DFT results

| compound | space group | method | remark | volume [Å³ per atom] | observed |
|---|---|---|---|---|---|
| CdZn2SSe2 | Cm | r2SCAN | - | 24 | - |
| CdGeO3 ilmenite | R-3 | MACE-MPA-0 (machine-learned potential) | - | 12 | CdGeO3 (C2/c): volume 12.98 Å³/atom (diffraction) |
| IrB3 | P-6m2 | PET-OMAD-S (machine-learned potential) | - | 8 | - |
| Mg6Sn5Bi | Immm | PBEsol | - | 24 | - |
| ordered Ba0.5Sr0.5In2P2 | P2/m | PET-MAD-S 1.6 (machine-learned potential) | - | 27 | - |
| SrN6 | Fddd | PBEsol | - | 15 | - |
| CsLiS | P21/m | PET-MAD-S 1.6 (machine-learned potential) | - | 35 | - |
| Ag4CuIn | P3m1 | MACE-MPA-0 (machine-learned potential) | - | 18 | - |
| ordered Hg0.6Zn0.4Te | Imm2 | Stillinger-Weber (force field) | - | 31 | - |
| MnFe2Ni | P3m1 | PBEsol | - | 10 | - |
| barium hexafluorosilicate | Fm-3m | SevenNet-0 (machine-learned potential) | - | 20 | BaSiF6 (R-3m): volume 13.08 Å³/atom (diffraction) |
| copper germanide | P63/mmc | PBEsol | - | 12 | - |
| ordered CdSn0.5Ge0.5P0.5Sb1.5 | P1 | PBEsol | - | 30 | - |
| ZrIr3Ge4 | Pm | PET-OMat-S (machine-learned potential) | - | 17 | - |
| La3YO6 | Cm | PET-MAD-S 1.6 (machine-learned potential) | - | 16 | - |
| MgS | P42/mnm | HSE06 | - | 24 | MgS (Fm-3m): volume 17.61 Å³/atom (diffraction) |
| TiTaAl4 | Cmcm | r2SCAN | - | 16 | - |
| La2AgAuGa4 | Amm2 | HSEsol+SOC | - | 20 | - |
| Rh6CuNiAl4 | I4/mmm | r2SCAN | - | 13 | - |
| Rb2KNb3O9 | P3m1 | r2SCAN | - | 13 | - |
| Sn3Ge2Si | Cm | PET-OMAD-S (machine-learned potential) | - | 28 | - |
| Sc3Ga4AlAs8 | Pm | HSE06 | - | 25 | - |
| Sc2TaV5Ru8 | I4/mmm | PBEsol | - | 14 | - |
| VMoSe3Te | Imm2 | r²SCAN+D3(BJ) | - | 22 | - |
| Cu4LaSb3O4S2Se2 | I4mm | HSE06 | - | 16 | - |
| SrSnF6 | R-3m | mBEEF | - | 14 | - |
| La4Y3ScO12 | P-1 | MACE-MPA-0 (machine-learned potential) | - | 15 | - |
| MgCd3Ga5 | Fmm2 | vdW-DF3-opt2 | - | 20 | - |
| sulfur | P3221 | r²SCAN+D3(BJ) | - | 25 | S (Fddd): volume 25.52 Å³/atom (diffraction) |
| ordered Hf0.6Zr0.4S0.4Se1.6 | Cm | r²SCAN+D3(BJ) | - | 25 | - |
| ordered Hf0.5Ti0.5ZrO | Pm | r2SCAN | - | 15 | - |
| BaSrZrMnO6 | F-43m | PBEsol | not the ground state | 13 | - |